According to v2-sregTM, Mn<sub>5</sub>Ir<sub>4</sub> (space group I4/mmm) (remark: not the ground state; doubtful) has a magnetization M of 0.87 μB per atom.

At the r2SCAN+rVV10 level, Mg<sub>2</sub>MnIBr<sub>5</sub> (space group Cm) (AFM, alternating (010) planes) shows a magnetization M of 0.00 μB per atom.

At the DFT (r2SCAN) level, TiMnO<sub>4</sub> (space group P2<sub>1</sub>/c) (biaxially strained by -1% in the (001) plane) shows a magnetization M of 0.00 μB per atom.

At the DFT-PBEsol level, MnTaO<sub>4</sub> (space group P2/c) shows a magnetization M of 0.67 μB per atom.

At the hybrid DFT (HSE06) level, CoAuCu3In (space group P3m1) (on the lattice of PdAuCu3In) shows a magnetization M of 0.32 μB per atom.

According to hybrid DFT (HSE06), NiCo<sub>2</sub>Cu<sub>2</sub>Al (space group Imm2) (lattice parameters set to IrCo<sub>2</sub>Cu<sub>2</sub>Al values) has a magnetization M of 0.80 μB per atom.

According to DFT-PBEsol, HfZrCr6N8 (space group Fmmm) (on the lattice of HfZrTi6N8) has a magnetization M of 1.03 μB per atom.

At the rev-vdW-DF2 level, VTe<sub>2</sub> (space group P6<sub>3</sub>mc) shows a magnetization M of 0.26 μB per atom.

As measured, FeGe (P213) has a net moment of 0.5 μB/atom (on a bulk sample). At the LAK level, hexagonal FeGe (space group P6/mmm) shows a magnetization M of 1.18 μB per atom.

According to DFT-PBEsol, Fe3CoSi4 (space group R3) has a magnetization M of 0.20 μB per atom.

According to PBEsol+SOC, HfTa2TiO8 (space group P2/m) (at 7.5 GPa) has a magnetization M of 0.11 μB per atom.

According to r2SCAN0, cubic perovskite AgNiF<sub>3</sub> has a magnetization M of 0.00 μB per atom.

According to HISS, Ag<sub>2</sub>CoGeSe<sub>4</sub> (space group Pmn2<sub>1</sub>) (remark: not the ground state) has a magnetization M of 0.38 μB per atom.

At the DFT (r2SCAN) level, Pt<sub>3</sub>Co<sub>3</sub>Ni<sub>4</sub> (space group P3m1) shows a magnetization M of 0.94 μB per atom.

At the PBEsol+SOC level, Fe<sub>7</sub>Ge (space group I4/mmm) shows a magnetization M of 1.99 μB per atom.

According to r2SCAN+rVV10, Co<sub>3</sub>Pd<sub>2</sub>Fe<sub>3</sub> (space group P3m1) (lattice parameters set to Co<sub>3</sub>Pd<sub>2</sub>Ge<sub>3</sub> values) has a magnetization M of 1.95 μB per atom.